Simulation summary

At the HLE16 level, a 2D form of Hf₃S₃Se₂Te [R3] (1L nanosheet) (remark: doubtful) shows a CBM depth below vacuum of 6.03 eV.
At the GGA-PBEsol level, the (100) surface of CaAgAsO4 [I-4] (13.9 Å film) shows a CBM depth below vacuum of 4.11 eV.
At the r²SCAN level, the (010) surface of K2Ag2GeSe4 [Fddd] (13.7 Å film) shows a CBM depth below vacuum of 3.61 eV.
According to GGA-PBEsol, the (010) surface plane of Bi₃InSe₆ [P2₁/m] (4.1 Å thick) has a CBM depth below vacuum of 4.40 eV.
According to TASK, the (11-20) surface of RbIrTe2 [R-3m] (8.2 Å film) has a CBM depth below vacuum of 2.39 eV.
According to r²SCAN, Cd_{Tl} in a sheet of CaTlI₃ (1 of 6 replaced) (remark: doubtful) has a CBM depth below vacuum of 3.85 eV.
At the DFT-LDA level, the (110) surface of Cu2O [Cmcm] (13.1 Å film) shows a CBM depth below vacuum of 5.27 eV. Experimentally, Cu2O (cuprite, Pn-3m) has an electron affinity of 3.2 eV.
According to HISS, F substituting for O (next to 2 Ge and 1 Pd) in a sheet of Pd2GeO6 (1 in 30) has a CBM depth below vacuum of 5.85 eV.
According to WC, the (100) surface plane of InAl₄PSb₄ [I4̄] (14.4 Å thick) has a CBM depth below vacuum of 4.32 eV.
At the HSE level, a (101̄0)-cut slab of AgTl₂VCl₆ (approximately 12 Å thick, indexed in the ordered unit cell, with F on the outermost Cl sites) (remark: doubtful) shows a CBM depth below vacuum of 3.52 eV.
At the HISS level, the (010) surface plane of ScBi₂AlO₆ [P2₁/c] (5.6 Å thick) shows a CBM depth below vacuum of 2.59 eV.
According to r²SCAN, the (100) surface plane of ScSeS [P1̄] (11.2 Å thick) has a CBM depth below vacuum of 3.84 eV.